First-principles data

HInS2 (space group R3m); HSE06; volume 21 Å3/atom
chalcopyrite ZnGeAs2 (space group I-42d), biaxially strained by +3.6% in the (001) plane; PET-OMAD-S (machine-learned potential); volume 23 Å3/atom [expt.: unstrained ZnGeAs2 (I-42d): volume = 22.40 Å³/atom (diffraction)]
Y6Pt3Al2Ga (space group C2); HSE06; volume 23 Å3/atom
CsLiGeF6 (space group P312), +1.5% biaxial strain in the (0001) plane; r2SCAN; volume 17 Å3/atom
SbSBr (space group C2/m), under 8 GPa pressure; vdW-DF2; volume 25 Å3/atom [expt.: SbSBr (Pnma) at ambient pressure: volume = 26.01 Å³/atom (diffraction)]
ThCr2Si2-type SrCo2Si2 (space group I4/mmm), biaxially strained by -0.5% in the (001) plane; HSE06; volume 16 Å3/atom
Na2LaScSeS3 (space group Pm), biaxially strained by -1% in the (010) plane; r2SCAN; volume 23 Å3/atom
Al3GaC2O2 (space group Fmm2); PET-OMAD-S (machine-learned potential); volume 11 Å3/atom
GaAl3N3P (space group Cm); PET-MAD-S 1.6 (machine-learned potential); volume 13 Å3/atom
Mo2S3Se (space group Pm); r2SCAN+D3(BJ); volume 18 Å3/atom
Hf2AgNi (space group Amm2); r2SCAN+rVV10; volume 18 Å3/atom
Be5Hf (space group P6/mmm); rMS-RPBEl; volume 10 Å3/atom